Crystal & Space group & System & experiment & Functional & Remark & Result \\
\hline
Bi2TeI & R-3m & -3.6% biaxial strain in the (0001) plane, other dimensions held & - & PBE+D3(BJ) & - & ΔE vs. the undeformed cell 22.75 meV per atom; average in-plane normal stress (+ tensile, − compressive) -2.996 GPa \\
GeSi7C8 & P3m1 & -2.25% uniaxial strain along [0001] & - & DFT (r2SCAN) & - & calculated energy gap 2.31 eV \\
HfO2 & P42/nmc & -2% biaxial strain in the (001) plane & unstrained HfO2 (tetragonal, P42/nmc): density 10.01 g/cm³ & DFT-PBE & - & lattice parameter a 3.517 angstrom; c 5.278 angstrom; theoretical density 10.71 g/cc; average nearest-neighbor distance 2.043 angstrom; shortest Hf–neighbor distance in the first coordination shell 2.043 angstrom; longest Hf–X distance (X = first-shell neighbor) 2.043 angstrom \\
AlInN$_{2}$ & R3m & - & Al0.5In0.5N (alloy, wurtzite, P63mc): optical gap 2.56 eV (film, sputtered on sapphire, degenerate n-type 10^20-10^21 cm-3, Burstein-Moss shifted) & DFT-PBE & - & calculated lowest direct bandgap 0.496 eV \\
PtSe2 & - & sheet & - & DFT-PBE & - & VBM depth below vacuum 5.74 eV \\
La$_{4}$Se$_{3}$S$_{2}$O$_{2}$ & Amm2 & at 1 GPa & - & DFT-PBE & - & volume 25.2 Å3/atom \\
Mn2Fe3PdNi4 & P4mm & +1% uniaxial strain along [110] & - & DFT-PBE & - & mean transverse normal strain -0.342 % \\
Li$_{2}$HOCl & Pnma & - & - & MACE-MPA-0 (machine-learned potential) & - & formation energy -1.80 eV atom⁻¹ \\
Al$_{3}$NAsSb & P3m1 & on the lattice of Ga3NAsSb & - & DFT-PBEsol & - & mean density of states in a window of roughly ±0.4 eV centred on E$_{F}$ 0.142 states/eV per atom \\
RuNi & P4/mmm & on the lattice of NiFe & - & DFT-PBEsol & - & mean density of states in a window of roughly ±0.2 eV centred on E$_{F}$ 1.127 states/eV per atom; ⟨v$_{F}$⟩ 4.365 10⁵ m/s; largest on-site spin moment 0.000 μ_B \\
CuAuRb$_{6}$O$_{2}$ & P$\bar{6}$m2 & - & - & MACE-MPA-0 (machine-learned potential) & - & elastic stiffness c44 2.82 GPa; Poisson's ratio ν$_{H}$ in the Hill approximation 0.290; polycrystalline longitudinal elastic wave velocity v$_{l}$ 2.146 km s⁻¹; speed of sound (shear waves, polycrystal) 1.167 km s⁻¹; Debye temperature from elastic constants 117.2 K \\
Ga$_{3}$PAs$_{2}$ & P3m1 & - & - & DFT (r2SCAN) & - & volume 22.1 Å3/atom \\
Mg6CdZnSe8 & C2/m & - & - & DFT (LDA) & - & formation energy -1.00 eV atom⁻¹ \\
Pb2GeSiO8 & Cmm2 & +0.5% biaxial strain in the (010) plane & - & PET-MAD-S 1.6 (machine-learned potential) & - & ΔE vs. the undeformed cell 0.819 meV per atom; average in-plane normal stress (+ tensile, − compressive) 2.419 GPa \\
GeTi2SnS6 & P4/mmm & - & - & DFT-PBEsol & - & formation energy -0.57 eV atom⁻¹ \\
Ni$_{2}$Co$_{3}$Si$_{10}$ & C2/m & -4.5% biaxial strain in the (001) plane & - & PET-OMat-S (machine-learned potential) & - & volume 12.4 Å3/atom \\
Sn$_{2}$In$_{3}$Ag$_{3}$ & Pmm2 & at 4 GPa & - & TPSS & - & mean density of states in a window of roughly ±0.2 eV centred on E$_{F}$ 0.360 states/eV per atom \\
AlB$_{3}$As$_{4}$ & Imm2 & - & - & DFT (r2SCAN) & doubtful & mean density of states in a window of roughly ±0.2 eV centred on E$_{F}$ 0.042 states/eV per atom \\
CsHgBr3 & Pm-3m & -3% uniaxial strain along [111] & unstrained CsHgBr3 (Pm-3m): volume 38.42 Å³/atom (diffraction) & DFT-PBEsol & - & volume 33.9 Å3/atom \\
TiNbSr$_{2}$O$_{6}$ & P4/mmm & - & - & DFT-PBE & - & theoretical density 5.322 g/cc; average nearest-neighbor distance 2.149 angstrom; lattice parameter a 4.007 angstrom; c 8.006 angstrom; average distance from the Nb site to its 6 nearest neighbors 2.006 angstrom \\
Y3Sc2InN6 & P3m1 & -1% biaxial strain in the (0001) plane & - & DFT-PBE & - & volume 13.2 Å3/atom \\
GePb$_{2}$O$_{6}$ & C222 & - & - & DFT-PBEsol & doubtful: it includes the strain energy of another functional's geometry & formation energy -0.81 eV atom⁻¹ \\
Zn$_{2}$HgCd$_{3}$S$_{6}$ & Cm & +1.2% uniaxial strain along [100] & - & DFT-PBE & - & electron band mass 0.11 m0 \\
FeSb & P6$_{3}$/mmc & - & - & DFT-PBE & doubtful & mean density of states in a window of roughly ±0.4 eV centred on E$_{F}$ 1.285 states/eV per atom \\